Computed values

PBEsol+D3(BJ) gives a (101̄0)-oriented surface of wurtzite CdSe (P6₃mc) (film 11.2 angstroms in thickness) an ionization potential (IP) of 5.68 eV. In experiments on CdSe (wurtzite, P63mc), the ionisation energy is 6.62 eV (photothreshold).
PBEsol predicts that a neutral O interstitial (Oᵢ) in GaN (36-site supercell, μ_Ga at the Ga-rich limit) has a formation enthalpy of 1.71 eV.
r2SCAN+D3(BJ) gives a (11-20) film of Cd2PCl (about 9 Å thick (on the ordered crystal's own axes), with Sb for the outermost P) an ionization potential (IP) of 5.22 eV.
PBEsol gives a (110)-oriented surface of NbW₄ (I4/mmm) (film 4.5 angstroms in thickness) an electronic density of states near the Fermi level (within about 0.2 eV) of 1.115 states/eV per atom.
PBE+D3(BJ) predicts that a 2D sheet of GaS (R3̄m) (3L) has an EA of 4.00 eV.
SevenNet-0 (machine-learned potential) predicts that a neutral In vacancy (next to 3 As and 1 Sb) in In4PAs2Sb (P3m1) (32-atom cell, from the pure elements) has a formation enthalpy of 1.48 eV.
SevenNet-l3i5+D3(BJ) (machine-learned potential) gives TiO₂ (P3₂21) a formation energy per atom of -2.93 eV atom⁻¹. Measurements on TiO2 (phase not stated) find a formation enthalpy of -944.7 kJ/mol (298 K).
PBE+D3 gives a sheet of α-SnO (P4/nmm) (3 layers) a cleaving energy of 0.43 J m⁻².
PBEsol gives In substituting for Hg (In(Hg)) (next to 3 Se and 1 Te) in ordered HgSe₀.₅Te₀.₅ (R3m) (substitution level 1/14) a unit-cell edge length a of 4.487 angstrom, a unit cell dimension c of 22.02 angstrom, an average distance from the dopant site to its 4 nearest neighbors of 2.709 angstrom and a volume change per atom of 0.673 %.
PBE predicts that the (11-20) surface of ZnSiSb2 (R3m) (8.6 Å film) has a specific surface energy of 0.39 J m⁻².
r2SCAN+rVV10 gives a sheet of Ti2Cl3Br3 (R3) (1 layer) (remark: doubtful) an EA of 5.15 eV.
PBE gives a (101̄0)-oriented surface of Zr₂CN (R3̄m) (film 3.8 angstroms in thickness) a specific surface energy of 2.48 J m⁻².
PBE gives Cd substituting for Fe in ScBi2FeO6 (R3) (1 in 4) (remark: doubtful) a substitution energy E_sub of 1.15 eV.
PBEsol gives a (001)-oriented film of ScN (roughly 11 Å in thickness, outermost Sc sites occupied by In) an avg. NN distance rNN of 2.230 angstrom, a separation of the outermost nuclei along the surface normal of 9.141 angstrom and a nearest-neighbour separation between a substitutional atom and the host film of 2.236 angstrom.
BLYP+D3 gives a (100)-oriented surface of ordered InSe₀.₅S₀.₅ (Pmn2₁) (film 6.1 angstroms in thickness) an EA of 4.17 eV.
PBEsol predicts that CdHgSeTe (R3m) (remark: doubtful) has an elastic constant C44 of 12.07 GPa, a Hill-averaged Poisson ratio of 0.371, a longitudinal wave velocity of the polycrystalline aggregate of 3.018 km s⁻¹, a transverse wave speed cT in a polycrystalline solid of 1.368 km s⁻¹ and a ΘD (elastic) of 145.6 K.
LDA predicts that a (110)-oriented surface of rock-salt NaBr (film 12.6 angstroms in thickness) has an EA of 2.73 eV. Experimentally, NaBr (Fm-3m) has an electron affinity of 0.4 eV (experimental parameter quoted from the review by Poole et al.).
LAK gives a sheet of Sb2Te3 (R-3m) (3 layers) a calculated VBM–CBM gap of 0.20 eV. In the lab, bulk Sb2Te3 (rhombohedral, R-3m) shows a band gap of 0.3 eV.
PBE predicts that a neutral vacancy on the Ge sublattice (V(Ge)) (next to 1 Pd, 5 Pt and 2 Si) in Pt₃PdGe₂Si₂ (Pm) (vs. pure elements, 32 atoms/cell) (remark: doubtful: it includes the strain energy of another functional's geometry) has a formation enthalpy of 0.53 eV.
HSE06@PBE predicts that Sn2SSe3 (Cm) has a calculated VBM–CBM gap of 1.42 eV.
LAK predicts that a neutral Al-on-In antisite (Al(In)) (site 2 of 4) in ordered In₀.₈Al₀.₂P₀.₂As₀.₈ (Cm) (vs. pure elements, 30 atoms/cell) (remark: doubtful: it includes the strain energy of another functional's geometry) has a formation enthalpy of -0.44 eV.
r2SCAN+D3(BJ)-ATM predicts that a 2D sheet of ordered ZrNCl₀.₇₅I₀.₁₂₅Br₀.₁₂₅ (remark: doubtful) has an ionization potential (IP) of 6.81 eV.
PBE gives a (100)-oriented surface of ordered Cd₀.₅Hg₀.₅S (Pmn2₁) (film 6.3 angstroms in thickness) an ionization potential (IP) of 5.92 eV.
PBE predicts that the (100) surface of Mg2SnSiN4 (I-4) (7.1 Å film) has an avg. NN distance rNN of 1.862 angstrom, a z_max − z_min of the slab's atomic positions of 6.420 angstrom and a minimum distance between any two atoms of 1.715 angstrom.
r2SCAN+D3(BJ)-ATM gives a neutral vacancy on the Zn sublattice (V(Zn)) in Mg₂ZnO₃ (P3̄m1) (vs. pure elements, 24 atoms/cell) a formation enthalpy of 6.13 eV.
PET-OMat-S (machine-learned potential) gives Al substituting for Sn (Al(Sn)) (next to 6 S) in SnSSe (P3m1) (substitution level 1/8) (remark: doubtful: it includes the strain energy of another functional's geometry) a substitution energy E_sub of -0.63 eV.
LDA gives Pb substituting for Al (Pb(Al)) in In₂AlN₃ (P3m1) (substitution level 1/4) a calculated occupied-unoccupied gap of 0.000 eV.
HSE06@PBE predicts that the (0001) surface of hexagonal La2O3 (P-3m1) (6.0 Å film) has a calculated lowest direct band-gap energy E_dir of 5.459 eV. In experiments on La2O3 (C-form, Ia-3), the optical gap is 5.6 eV (film, onset of strong absorption, UV absorption edge).
LDA predicts that a (112̄0)-oriented surface of SnGe₂S₃ (P3m1) (film 3.8 angstroms in thickness) has an ionization potential (IP) of 5.23 eV.
PBE+D3(BJ) gives a (0001)-oriented surface of quartz-type GeO₂ (film 5.7 angstroms in thickness) an EA of 5.67 eV.
LDA predicts that a (001)-oriented film of RhCo (~8 Å thick ({10-11} of the parent hexagonal lattice), outermost Co replaced by Ru) has a net spin moment of 0.32 μB per atom.
mBJ predicts that ordered MgTe₀.₃₇₅S₀.₁₂₅Se₀.₅ (R3̄m) has a CBM effective mass of 0.30 m_0.